* Si$_2$CGe [Pmn2$_1$], under biaxial strain of -2.25% in the (001) plane: PBE maximum distance from C to its first-shell neighbors 1.983 Å, lattice strain Δd/d$_0$ of the (001) planes 1.845 %
* YTaO$_4$ [Cmmm]: PBEsol orientationally averaged effective hole mass (harmonic average) 2.303 m0, G$_{Hill}$ 80.07 GPa, Hill Young's modulus E$_H$ 210.1 GPa, VRH Poisson's ratio 0.312, longitudinal wave speed c$_L$ in a polycrystal 6.454 km s⁻¹; vs measured: YTaO4 (P2/c): Young's modulus = 182 GPa (film, nanoindentation)
* TiSiC$_2$ [P6$_3$mc]: r2SCAN orientationally averaged effective hole mass (harmonic average) 0.707 m0
* CuMnTaO$_4$ [P4$_3$22]: PBE+U E$_f$ -2.36 eV per atom
* ordered YSc$_{0.5}$Al$_{0.5}$N$_2$ [Cm]: PBEsol electron band mass 0.26 m0
* Fe2PtNi [Cmmm], +3% biaxial strain in the (010) plane, other dimensions held: MACE-MPA-0 (machine-learned potential) strain energy E$_s$ 28.55 meV atom⁻¹, average of the two in-plane principal stresses (tension taken as positive) 11.13 GPa
* Fe4Co5Ni [P4/mmm]: EAM (force field) elastic modulus C$_{44}$ 125.8 GPa, VRH Poisson's ratio 0.350
* LaCoAl$_2$ [Cmmm], under biaxial strain of +1% in the (001) plane: PET-OMat-S (machine-learned potential) mean atomic volume 20.4 Å³ per atom
* GaBNAs [P3m1]: LDA mean atomic volume 13.7 Å³ per atom
* GaF3 [R-3c]: PBEsol a 4.982 Å; vs measured: a = 5, c = 12.97 Å (VF3 type)
* ordered MoSe$_{0.5}$S$_{1.5}$, atomically thin sheet: PBEsol ionization energy 5.80 eV
* 3R-MoSSe [R3m]: GW (G₀W₀@PBE) computed E$_g$ 0.96 eV; vs measured: MoSSe (Janus 1H monolayer, P3m1): optical gap = 1.75 eV (monolayer, 77 K, photoluminescence)